First-principles data

r²SCAN predicts that rhombohedral LuRhH6 (#166) has a theoretical band gap Eg of 1.20 eV.
HSE12s+SOC gives monoclinic Nb2V2Si3 (#12) a theoretical band gap Eg of 0.00 eV.
WC predicts that cubic InSnBi (#215) has a theoretical band gap Eg of 0.00 eV.
r2SCAN+SOC predicts that orthorhombic NbRu6Si5 (#65) has a theoretical band gap Eg of 0.00 eV.
r²SCAN predicts that Ga4SbAs3 (P63mc) (on the lattice of Ga4SbP3) has a theoretical band gap Eg of 0.82 eV. Experimentally, GaAs0.75Sb0.25 (alloy, F-43m) has a band gap of 1.08 eV (film, 300 K, photoemission).
HSE06 predicts that orthorhombic Zr3Pt4Ge4 (#71) has a theoretical band gap Eg of 0.00 eV.
HSEsol predicts that purple plague (AuAl2) (+2% biaxial strain in the (111) plane, other dimensions held) has a theoretical band gap Eg of 0.00 eV. Measurements on unstrained AuAl2 (Fm-3m) find a band gap of 0 eV (a metal, no gap).
MS-B86bl predicts that monoclinic MgSnP2O8 (#12) (+1% biaxial strain in the (010) plane, other dimensions held) has a theoretical band gap Eg of 3.48 eV.
LDA gives tetragonal BaPtCdGa2 (#119) (-2.25% uniaxial strain along [110]) a theoretical band gap Eg of 0.00 eV.
TASK predicts that monoclinic NbSBr2 (#5) has a theoretical band gap Eg of 1.27 eV.
HSE06 predicts that hexagonal zinc metatitanate (+3% biaxial strain in the (0001) plane) has a theoretical band gap Eg of 4.72 eV. Measurements on unstrained ZnTiO3 (R-3) find a band gap of 3.1 eV.
LDA gives orthorhombic W2MoCo3 (#25) a theoretical band gap Eg of 0.00 eV.
PBEsol gives cubic ZrRuFeSn (#216) a theoretical band gap Eg of 0.00 eV.
LMBJ predicts that tetragonal Al3PAs2 (#119) has a theoretical band gap Eg of 2.16 eV.
DD-r2SCANH+SOC predicts that monoclinic C4H4I2ZnN2 (#15) (on the lattice of C4H4I2HgN2) has a theoretical band gap Eg of 3.72 eV.
r2SCAN-L gives monoclinic AlInBi4Se8 (#10) (+2% uniaxial strain along [100]) a theoretical band gap Eg of 0.00 eV.
PBEsol gives cubic Pt3ZrO (#221) (on the lattice of Ti3ZrO) a theoretical band gap Eg of 0.00 eV.
DD-RSH-CAM predicts that monoclinic KSbI4 (#12) (+1.5% biaxial strain in the (100) plane) has a theoretical band gap Eg of 2.49 eV.
r²SCAN gives tetragonal NiAg8 (#139) a theoretical band gap Eg of 0.00 eV.
r²SCAN gives hexagonal diamond silicon (#194) (-3.6% biaxial strain in the (11-20) plane) a theoretical band gap Eg of 0.00 eV. Experiment gives unstrained Si (4-layer polytype, P63/mmc) a band gap of 1.2 eV (optical transmission).
LDA predicts that rhombohedral In5Al3P4Sb4 (#160) (+1.6% biaxial strain in the (0001) plane, other dimensions held) has a theoretical band gap Eg of 0.00 eV.
r²SCAN gives orthorhombic bismuth telluride (#43) (+2% biaxial strain in the (100) plane, other dimensions held) a theoretical band gap Eg of 0.53 eV. Experiment gives unstrained Bi2Te3 (rhombohedral tetradymite, R-3m) a band gap of 0.15 eV (spectroscopy).
r²SCAN gives tetragonal ScRuZn5 (#123) (-1.2% biaxial strain in the (001) plane) a theoretical band gap Eg of 0.00 eV.
revPBE0 predicts that hexagonal KTaSe2 (#194) has a theoretical band gap Eg of 1.77 eV.